Zn$_{2}$HgCdS$_{4}$ (#121), -1% uniaxial strain along [001] | HSE06 | average volume per atom 23 Å^3/atom
WInN$_{3}$ (#26) | PBEsol | average volume per atom 12 Å^3/atom
NiTa$_{7}$ (#200) | r2SCAN | average volume per atom 17 Å^3/atom
CdNi$_{2}$Pd (#123) | r2SCAN | average volume per atom 14 Å^3/atom
Cr$_{3}$NbC$_{2}$N$_{2}$ (#12) | HSE06 | average volume per atom 9 Å^3/atom
Cd$_{3}$GeS$_{3}$Te (#38), -4.5% biaxial strain in the (001) plane | r2SCAN | average volume per atom 26 Å^3/atom
GeCl$_{2}$Br$_{2}$ (#15) | HSE06+D3 | average volume per atom 36 Å^3/atom
Nb$_{4}$Ta$_{5}$ (#69), -1.5% uniaxial strain along [010] | r2SCAN | average volume per atom 18 Å^3/atom
C$_{2}$H$_{8}$ClNOPb (#2) | rVV10 | average volume per atom 12 Å^3/atom
A15 AlV$_{3}$ | r2SCAN+SOC | average volume per atom 14 Å^3/atom
CuNiWTi (#6) | SevenNet-0 (machine-learned potential) (remark: doubtful: it relaxed to a cell whose proportions differ from the given one's by over 8%) | average volume per atom 14 Å^3/atom
GaInRb$_{2}$As$_{2}$O (#8), at 1 GPa | PBEsol | average volume per atom 25 Å^3/atom
AsSb$_{2}$Se$_{4}$ (#166) | rVV10 | average volume per atom 27 Å^3/atom
γ-Li$_{3}$PO$_{4}$, +1% biaxial strain in the (010) plane | PBEsol | average volume per atom 10 Å^3/atom; vs experiment: unstrained Li3PO4 (Pnma): volume 9.93 Å³/atom (diffraction)
W$_{2}$Ta$_{3}$CN$_{4}$ (#156) | PET-OMat-S (machine-learned potential) | average volume per atom 11 Å^3/atom
Li2LaYS4 (I-4m2) | MACE-MPA-0 (machine-learned potential) | average volume per atom 22 Å^3/atom